Simulation summary

formula, space group, system, method, result, experimental value
RbTlTe, "Pnma, #62", -, PET-MAD-S 1.6 (machine-learned potential), Hill-averaged shear modulus GH 5.35 GPa; Hill-averaged Young's modulus 14.07 GPa; Poisson's ratio (Hill) 0.314; polycrystalline longitudinal elastic wave velocity vl 1.903 km/s; polycrystalline transverse sound velocity 0.991 km/s; Debye temperature (elastic) 94.67 K, -
rock-salt BaTe, Fm-3m, -, DFT-LDA, Hill-averaged shear modulus GH 18.94 GPa; Hill-averaged Young's modulus 48.10 GPa; second-order elastic constant C11 86.94 GPa; second-order elastic constant C12 8.84 GPa; second-order elastic constant C44 11.12 GPa, -
LaTlSSe, "R3m, #160", -, MACE-MPA-0 (machine-learned potential), Hill-averaged shear modulus GH 18.32 GPa; Hill-averaged Young's modulus 46.99 GPa; second-order elastic constant C11 67.91 GPa; second-order elastic constant C12 21.98 GPa; second-order elastic constant C13 22.81 GPa; second-order elastic constant C33 54.90 GPa, -
ordered GaP0.5As0.5, "P3m1, #156", constrained to the In2PAs lattice, GFN1-xTB (tight binding), Hill-averaged shear modulus GH 26.13 GPa; Hill-averaged Young's modulus 59.68 GPa; second-order elastic constant C11 65.94 GPa; second-order elastic constant C12 12.32 GPa; second-order elastic constant C13 6.75 GPa; second-order elastic constant C33 66.53 GPa, -
orthorhombic calcium chloride, "Pnnm, #58", -, PET-OMAD-S (machine-learned potential), Hill-averaged shear modulus GH 12.40 GPa; Hill-averaged Young's modulus 33.23 GPa; Poisson's ratio (Hill) 0.340; polycrystalline longitudinal elastic wave velocity vl 4.804 km/s; polycrystalline transverse sound velocity 2.363 km/s; Debye temperature (elastic) 261.2 K, -
body-centered cubic tantalum, -, -, PET-OMAD-S (machine-learned potential), Hill-averaged shear modulus GH 25.75 GPa; Hill-averaged Young's modulus 73.69 GPa; second-order elastic constant C11 205.3 GPa; second-order elastic constant C12 163.4 GPa; second-order elastic constant C44 29.54 GPa; Poisson's ratio (Hill) 0.431, "shear modulus 69 GPa (bcc (A2)), Young's modulus 186 GPa (bulk), C11 267 GPa (bcc, single crystal, 298 K), C12 157 GPa (bcc, single crystal, 300 K, adiabatic), C44 81.8 GPa (bcc, single crystal, 300 K, adiabatic), Poisson's ratio 0.34 (polycrystal, 295 K)"
Mn3Co4Ni, "Amm2, #38", -, SevenNet-l3i5 (machine-learned potential), Hill-averaged shear modulus GH 107.0 GPa; Hill-averaged Young's modulus 271.4 GPa, -
face-centered cubic cobalt, -, -, CHGNet 0.3.0 (machine-learned potential), Hill-averaged shear modulus GH 45.81 GPa; Hill-averaged Young's modulus 122.0 GPa; second-order elastic constant C11 146.2 GPa; second-order elastic constant C12 108.4 GPa; second-order elastic constant C44 81.58 GPa; Poisson's ratio (Hill) 0.332, "Young's modulus 199.7 GPa (β (fcc), 298 K), C11 225 GPa (298 K), C12 160 GPa (298 K), C44 92 GPa (298 K), Poisson's ratio 0.337 (β (fcc), 298 K); Co (P63/mmc): shear modulus 75 GPa"
FeCo2Ni4Cu, "Pmm2, #25", -, EAM (force field), Hill-averaged shear modulus GH 69.44 GPa; Hill-averaged Young's modulus 182.5 GPa; Poisson's ratio (Hill) 0.314; polycrystalline longitudinal elastic wave velocity vl 5.403 km/s; polycrystalline transverse sound velocity 2.812 km/s; Debye temperature (elastic) 419.3 K, -
RuAsP, "Pmn21, #31", -, PET-OMat-S (machine-learned potential), Hill-averaged shear modulus GH 103.8 GPa; Hill-averaged Young's modulus 256.6 GPa; Poisson's ratio (Hill) 0.236; polycrystalline longitudinal elastic wave velocity vl 6.461 km/s; polycrystalline transverse sound velocity 3.797 km/s; Debye temperature (elastic) 498.2 K, -
ZrSiCSn, "Pmn21, #31", -, MACE-MPA-0 (machine-learned potential), Hill-averaged shear modulus GH 38.88 GPa; Hill-averaged Young's modulus 101.7 GPa; Poisson's ratio (Hill) 0.308; polycrystalline longitudinal elastic wave velocity vl 4.763 km/s; polycrystalline transverse sound velocity 2.508 km/s; Debye temperature (elastic) 326.1 K, -
Li2IrReO6, "R3, #146", -, SevenNet-0 (machine-learned potential), Hill-averaged shear modulus GH 63.16 GPa; Hill-averaged Young's modulus 163.3 GPa; second-order elastic constant C11 207.8 GPa; second-order elastic constant C12 77.14 GPa; second-order elastic constant C13 103.8 GPa; second-order elastic constant C33 195.9 GPa, -